First-principles data

crystal  space group  theory  remark  result  expt.
monoclinic Cu2SiSe3  Cc  DFT-HSE06  -  calculated Eg (direct) 1.40 eV; calculated band gap in the presence of spin-orbit coupling 1.36 eV  -
monoclinic Li3Ca2SbO6  C2/m  DFT-HSE06  -  calculated Eg (direct) 5.31 eV; calculated band gap in the presence of spin-orbit coupling 5.22 eV  -
tetragonal cadmium diarsenide  I4122  DFT-HSE06  -  calculated Eg (direct) 1.49 eV  -
monoclinic HoICl2  C2/m  DFT-HSE06  4f levels left out  calculated Eg (direct) 4.67 eV  -
rhombohedral MgNi4O8  R-3m  DFT-HSE06  -  calculated Eg (direct) 1.98 eV; mass per unit volume 4.77 g/cc; energy above the convex hull of competing phases 165 meV atom⁻¹  -
Ba3Hf2O7  I4/mmm  DFT-HSE06  -  calculated Eg (direct) 5.29 eV  -
tetragonal SrCu2O2  I41/amd  r2SCANh  -  calculated Eg (direct) 2.91 eV; calculated band gap in the presence of spin-orbit coupling 2.87 eV; mass per unit volume 5.63 g/cc; energy above the convex hull of competing phases 18 meV atom⁻¹  band gap 3.3 eV (298 K), band gap 3.34 eV (polycrystal, spectroscopic ellipsometry), density 5.51 g/cm³ (single crystal, direct density measurement)
LiTlCl2  Cmcm  DFT-HSE06  -  calculated Eg (direct) 4.60 eV  -